Simulation summary

PBEsol gives V2FeCo (P4/mmm) a net spin moment of 0.63 μB per atom.

r2SCAN gives Ru3NiAl4 (#65) a distance from Ni to its farthest first-shell neighbor of 3.001 Å.

SevenNet-l3i5 (machine-learned potential) gives Nb2CoAl3 (#166) a mean atomic volume of 14.9 Å^3/atom.

r2SCAN predicts that SnAsTe3 (#11) has a unit-cell parameter a of 7.557 Å, a lattice parameter b of 4.089 Å, a lattice parameter c of 10.74 Å, a D_calc of 5.945 g cm⁻³, an average distance from each atom to its closest neighbor of 2.851 Å and a cell angle beta (conventional cell) of 103.9 °.

PBEsol predicts that CsH (Pm-3m) (remark: without LO-TO splitting) has an ω_max(Γ) of 364 cm⁻¹.

PBEsol+SOC predicts that SrCuTeO6 (#163) (remark: doubtful: the cells may be in different spin or electronic states, so their differences needn't come from the stated change) has a mean density of states in a window of roughly ±0.4 eV centred on E_F of 0.506 states/eV per atom.

LDA predicts that NbVI6 (#162) (-0.75% uniaxial strain along [11-20]) has a mean density of states in a window of roughly ±0.2 eV centred on E_F of 0.765 states/eV per atom, a spin polarization ratio near the Fermi energy of 69.26 % and a maximum local spin moment of 2.262 μB.

rVV10 gives C6H16O14 (#2) a mean atomic volume of 7.4 Å^3/atom. When it is measured, the volume is 7.50 Å³/atom (295 K, diffraction).

SCAN+rVV10 gives Fe2PtNi9 (#123) a mean density of states in a window of roughly ±0.4 eV centred on E_F of 0.797 states/eV per atom, a spin polarization ratio near the Fermi energy of -58.96 % and a maximum local spin moment of 3.119 μB.

PBEsol gives Li2CuPS4 (#7) (remark: doubtful) an effective mass of electrons of 1.25 m_0.

vdW-DF2 gives In3Ga3PAs5 (#146) (+0.5% uniaxial strain along [0001]) a mean atomic volume of 28.7 Å^3/atom.

MEAM (force field) gives FeMn3Ni3 (#160) (-0.8% uniaxial strain along [0001]) a mean atomic volume of 11.7 Å^3/atom.